Simulation summary

NaGe3P3 [Pmc21]
functional: r²SCAN
calculated minimum direct energy gap: 1.70 eV

calcite-type AlBO3 [R-3c]
functional: HSE
high-frequency dielectric constant: 3.01
refractive index (RI): 1.73
n_max − n_min: 0.074
sub-bandgap reflectance: 0.072
clamped-ion polarisability: 3.79 Å³ per formula unit

cubic perovskite CoRbF3
functional: r2SCAN+U
remark: without LO-TO splitting
highest phonon wavenumber at q = 0 (without LO–TO splitting): 393 cm⁻¹
experimental value: highest zone-centre phonon = 372.6 cm⁻¹ (infrared reflectivity fit)

NaAcS2 [I41/amd]
functional: r2SCAN+rVV10
phonon free energy Fph(50 K): 27 meV per atom
phonon free energy Fph(100 K): 23 meV per atom
phonon free energy Fph(200 K): 1 meV per atom
phonon free energy Fph(298 K): -32 meV per atom
phonon free energy Fph(600 K): -176 meV per atom
phonon free energy Fph(1000 K): -426 meV per atom